DFT results

Calculations on Mo3O5 [P-1] with r2SCAN+U yield a theoretical Eg of 0.72 eV. With HSE06 hybrid DFT, we obtain for Ag3Fe3Al2O3F12 [R32] a theoretical Eg of 2.85 eV. In the lab, GaTe0.5Se0.5 (alloy, monoclinic, C2/m) shows a band gap of 1.8 eV (nanostructure, photoluminescence). With HSE06 hybrid DFT, we obtain for ordered GaTe0.5Se0.5 [Cm] a theoretical Eg of 1.26 eV. Calculations on Br4Na2Ni [Pbam] with HSE06 hybrid DFT yield a theoretical Eg of 3.54 eV. Calculations on BeCN2 [Pc] with r2SCAN meta-GGA yield a theoretical Eg of 2.38 eV. Experiment gives NiSi (Pnma) a band gap of 0 eV (metallic, no gap). Calculations on B20 NiSi (no spin) with r2SCAN meta-GGA yield a theoretical Eg of 0.00 eV. Calculations on CuPdTe3 [R-3m] (no spin) with r2SCAN+rVV10 yield a theoretical Eg of 0.00 eV. Calculations on Er4MgMn [F-43m] with r2SCAN meta-GGA (remark: 4f levels left out) yield a theoretical Eg of 0.00 eV.